Computed values

Within Stillinger-Weber (force field), CdHg2Zn2Te5 [Imm2, #44] is found to have a bulk elastic modulus of 47 GPa. Ti3Mo3AgAl [R3] was studied in DFT (PBEsol), where its bulk elastic modulus equals 176 GPa. Y4PAsBi2 [P2/m, #10] was studied in PET-OMat-S (machine-learned potential), where its bulk elastic modulus equals 64 GPa. Rh3CuNi4 [P4/mmm, #123] was studied in DFT (PBEsol), where its bulk elastic modulus equals 240 GPa. Cs4TlCl5 [I4] was studied in DFT (PBEsol), where its bulk elastic modulus equals 15 GPa. Experimentally, ZrGeO4 (I41/a) has a bulk modulus of 238 GPa (high-pressure angle-dispersive powder X-ray diffraction). Within DFT (PBEsol), zirconium germanate (ZrGeO4) [I41/amd, #141] is found to have a bulk elastic modulus of 205 GPa. Within PET-OMat-S (machine-learned potential), Co3PtN [Pm-3m, #221] is found to have a bulk elastic modulus of 215 GPa. Within DFT (PBEsol), AuAlS2 [P2/c] is found to have a bulk elastic modulus of 85 GPa. Within HSE06 hybrid DFT, Pb3SnO [Pm-3m, #221] is found to have a bulk elastic modulus of 60 GPa. CrIrTe [Cmcm, #63] was studied in HSE06+D3(BJ), where its bulk elastic modulus equals 90 GPa. Within PET-OMAD-S (machine-learned potential), Hf3ZrC [Pm-3m, #221] is found to have a bulk elastic modulus of 133 GPa. ScIr2Ga2 [I4/mmm, #139] was studied in DFT (PBEsol), where its bulk elastic modulus equals 158 GPa. AgPt5 [C2/m, #12] was studied in DFT (PBEsol), where its bulk elastic modulus equals 254 GPa. Within DFT (PBEsol), RhPtZnCd [Pmmm] is found to have a bulk elastic modulus of 180 GPa. LaPd4Zn2 [I4/mmm] was studied in DFT (PBEsol), where its bulk elastic modulus equals 132 GPa. Mg3Ca [Pm-3m] was studied in DFT (PBEsol), where its bulk elastic modulus equals 31 GPa. Sc4Zn3Mg [R-3m, #166] was studied in DFT (PBEsol), where its bulk elastic modulus equals 73 GPa. Within SevenNet-l3i5 (machine-learned potential), V3Au2 [I4/mmm, #139] (remark: doubtful: it relaxed to a cell whose proportions differ from the given one's by over 8%) is found to have a bulk elastic modulus of 190 GPa. Sn3S5Se [P31m] was studied in PET-OMAD-S+D3(BJ) (machine-learned potential), where its bulk elastic modulus equals 44 GPa. CdHgTe2 [I-42d, #122] was studied in DFT (PBEsol), where its bulk elastic modulus equals 42 GPa. Within SevenNet-l3i5 (machine-learned potential), Sc2ZnGeO6 [R3, #146] is found to have a bulk elastic modulus of 115 GPa. BeAg2SnTe4 [I-42m, #121] was studied in HSE06 hybrid DFT, where its bulk elastic modulus equals 44 GPa. cubic potassium cesium antimonide was studied in r2SCAN meta-GGA, where its bulk elastic modulus equals 15 GPa. Within HSE12, Cs2SrPbBi2 [P-4m2, #115] is found to have a bulk elastic modulus of 15 GPa. PtZn3 [Pmm2, #25] was studied in DFT-LDA, where its bulk elastic modulus equals 190 GPa. Within PET-OMat-S+D3(BJ) (machine-learned potential), MgCdZn2O4 [P3m1, #156] is found to have a bulk elastic modulus of 117 GPa. Within DFT (PBEsol), Cd6S5Se [P3m1, #156] is found to have a bulk elastic modulus of 60 GPa. Within DFT (PBEsol), WCo2Ni [I4/mmm, #139] is found to have a bulk elastic modulus of 296 GPa. Zr3AlC [Pm-3m, #221] was studied in DFT (PBEsol), where its bulk elastic modulus equals 145 GPa. NbS2F2 [P-1] was studied in HSE06+D3(BJ), where its bulk elastic modulus equals 47 GPa. Within SevenNet-0 (machine-learned potential), Zn2Al3 [R-3m] is found to have a bulk elastic modulus of 62 GPa. Within HSE06 hybrid DFT, LaPdIn2Si [Imm2, #44] is found to have a bulk elastic modulus of 83 GPa.